* Ba3B2Ti3O12 in P-62m: r2SCAN meta-GGA volume 12.8 Å³/atom; vs lab value: volume 13.03 Å³/atom (diffraction)